According to DFT (LDA), 3C-SiC (-1.2% uniaxial strain along [001]) has a lowest optical phonon at the zone centre (negative if imaginary) of 801.6 cm⁻¹.

According to DFT-PBEsol, monoclinic SnGe3Se4 [Cm, monoclinic] (+6.75% shear strain between [001] and [010]) has a mean distance to the nearest neighbour of 2.664 Å, a shortest distance from Se to its first shell of neighbours of 2.624 Å and a longest distance from Se to its first shell of neighbours of 3.269 Å.

At the PET-OMAD-S (machine-learned potential) level, trigonal YGa2N3 [P-3m1, trigonal] (remark: without LO-TO splitting) shows a top optical phonon of 596 cm-1.

At the PBE+D3(BJ) level, rhombohedral InSbSeTe2 [R3m, rhombohedral] shows an energy of formation of -0.3 eV/atom.

At the DFT-PBE level, cubic Zr4Co7Ge6 [Im-3m, cubic] shows a calculated gap between filled and empty bands at the mesh's k-points, which can be wider than the band gap (0 if under 0.1 eV) of 0.00 eV.

According to DFT-PBEsol, NbPbC2 [P-3m1] has a density of states within about 0.2 eV of the Fermi level of 0.368 states/eV per atom.

According to DFT-PBEsol, gamma TiAl (at 3 GPa) (remark: without LO-TO splitting) has a top optical phonon of 326 cm-1.

At the DFT (r2SCAN) level, cubic LuF3 [Pm-3m, cubic] shows a volume of 19 Å³/atom.

According to DFT-PBE, tetragonal SrCaFe2O6 [P4/mmm, tetragonal] has an energy of formation of -2.0 eV/atom.

Measurements on unstrained BaZrO3 (Pm-3m) find a band gap of 4.93 eV (powder, diffuse reflectance). At the PBE0 level, cubic BaZrO3 (-1% biaxial strain in the (110) plane) shows a calculated band gap of 5.4 eV.

At the DFT-PBEsol level, PbCdSe2 [P3m1] (remark: without LO-TO splitting) shows a top optical phonon of 180 cm-1.

According to DFT-PBE, rhombohedral GeSnSSe [R3m, rhombohedral] has a calculated smallest direct gap of 0.160 eV.

According to DFT-PBE, trigonal Co2Ni2Cu4Al7 [P3m1, trigonal] (-3.6% biaxial strain in the (0001) plane, other dimensions held) (remark: doubtful) has an energy relative to the unstrained cell of 39.09 meV/atom.

According to DFT-PBEsol, tetragonal Pb2TiNbO6 [P4/mmm, tetragonal] (remark: doubtful) has a largest spin moment on one atom of 0.097 μB.

According to CHGNet 0.3.0 (machine-learned potential), trigonal GaAlN2 [P3m1, trigonal] (+0.5% biaxial strain in the (0001) plane) has an energy relative to the unstrained cell of 0.543 meV/atom and a mean in-plane stress, positive in tension of 1.469 GPa.

According to DFT (LDA), trigonal Al3As2Sb [P3m1, trigonal] has a hole mass (harmonic mean over directions) of 0.232 m_e, a shear modulus (Hill average) of 36.59 GPa, a Young's modulus (Hill average) of 93.03 GPa, an elastic constant C11 of 122.7 GPa and an elastic constant C12 of 42.59 GPa.